DFT results

crystal & symmetry & system & functional & remark & highest-frequency Γ mode without LO–TO splitting [cm⁻¹] & experiment \\
\hline
ordered CdS$_{0.5}$Se$_{0.5}$ & P4/mmm & -0.8% [001] uniaxial strain & PBEsol+SOC & without LO-TO splitting & 210 & - \\
InH$_2$F & P4/mmm & - & DFT-r2SCAN & without LO-TO splitting & 1685 & - \\
TiSi$_3$C$_4$ & P3m1 & - & MACE-MPA-0 (machine-learned potential) & without LO-TO splitting & 845 & - \\
BAs & Fmm2 & - & GFN1-xTB (tight binding) & without LO-TO splitting & 860 & BAs (zinc blende, F-43m): highest zone-centre phonon 697.7 cm⁻¹ (single crystal, Raman spectroscopy) \\
Hf$_2$BaSrO$_6$ & P4/mmm & - & SevenNet-0+D3(BJ) (machine-learned potential) & without LO-TO splitting & 767 & - \\
molybdenum diselenide (MoSe$_2$) & - & 2D sheet & Stillinger-Weber (force field) & without LO-TO splitting & 403 & - \\
GaIn$_2$AlAs$_4$ & P$\bar{4}$2m & +1.6% uniaxial deformation along [001], cell otherwise fixed & SevenNet-l3i5 (machine-learned potential) & without LO-TO splitting & 302 & - \\
WNbZr$_2$C$_4$ & C2/m & - & PET-OMat-S (machine-learned potential) & without LO-TO splitting & 660 & - \\
ordered Cd$_{0.75}$Zn$_{0.25}$Te & P$\bar{4}$3m & - & DFT-PBE & without LO-TO splitting & 154 & - \\
Hf2Ru5N7 & C2/m & - & PET-OMAD-S (machine-learned potential) & without LO-TO splitting & 590 & - \\
SnHfSr$_2$O$_6$ & Fm$\bar{3}$m & pressure: 2 GPa & DFT-PBE & without LO-TO splitting & 824 & - \\
CuAu-I-type GaAs$_{0.5}$Sb$_{0.5}$ & - & ε$_{biax}$ = +2% in the (001) plane & DFT-PBEsol & without LO-TO splitting & 238 & - \\
CuSbPCl & P3m1 & - & PBE+D3(BJ) & without LO-TO splitting & 321 & - \\
CdPSe$_3$ & - & 2D sheet, in-plane strain: +1%, biaxial & DFT-PBEsol & without LO-TO splitting & 460 & - \\
ordered W$_{0.5}$Mo$_{0.5}$Co & Cmmm & - & PET-OMat-S (machine-learned potential) & without LO-TO splitting & 241 & - \\
ZnSnO$_2$ & R3m & - & DFT-PBE & without LO-TO splitting & 478 & - \\
TaSbO5 & P2/m & - & SevenNet-l3i5+D3(BJ) (machine-learned potential) & without LO-TO splitting & 942 & - \\
Pb4Sn2P2O13 & Imm2 & - & SevenNet-l3i5 (machine-learned potential) & without LO-TO splitting & 738 & - \\
ZrCdH$_6$ & R$\bar{3}$m & - & SevenNet-l3i5 (machine-learned potential) & without LO-TO splitting & 1370 & - \\
InB$_3$P$_4$ & P$\bar{4}$3m & - & DFT-PBEsol & without LO-TO splitting & 644 & - \\
Ba3ZrSn2O9 & P4/mmm & - & SevenNet-0 (machine-learned potential) & without LO-TO splitting & 672 & - \\
NbTiBa$_2$O$_6$ & P4/mmm & - & MACE-MPA-0 (machine-learned potential) & without LO-TO splitting & 463 & - \\
TaVC$_2$ & P$\bar{6}$ & - & MACE-MPA-0 (machine-learned potential) & without LO-TO splitting & 702 & - \\
HfVB2 & Pmc21 & - & PET-MAD-S 1.6 (machine-learned potential) & without LO-TO splitting & 737 & - \\
cubic CaTiO3 & Pm-3m & - & DFT-PBE & without LO-TO splitting & 559 & - \\
fluorite-type lutetium dihydride & - & ε$_{biax}$ = -1% in the (001) plane & DFT-PBEsol & without LO-TO splitting & 1220 & unstrained LuH2 (Fm-3m): highest zone-centre phonon 1200 cm⁻¹ (powder, Raman spectroscopy) \\
MoW$_2$HfN$_2$ & P4mm & - & SevenNet-0 (machine-learned potential) & without LO-TO splitting & 673 & - \\
diamond-cubic germanium & Fd$\bar{3}$m & - & DFT-PBEsol & without LO-TO splitting & 288 & highest zone-centre phonon 301 cm⁻¹ (diamond type, Raman scattering) \\
delafossite CuScO$_2$ & R$\bar{3}$m & applied [11$\bar{2}$0]–[1$\bar{1}$00] shear of +2.25% & DFT-PBEsol & without LO-TO splitting & 693 & - \\
Pb2HgS2Te & P3m1 & - & DFT-PBE & without LO-TO splitting & 210 & - \\
ferrous sulfide (FeS) & - & 2D sheet & DFT-PBEsol & without LO-TO splitting & 423 & - \\
Sn$_6$SSe$_2$Te$_3$ & C2/m & - & PET-OMat-S (machine-learned potential) & without LO-TO splitting & 134 & - \\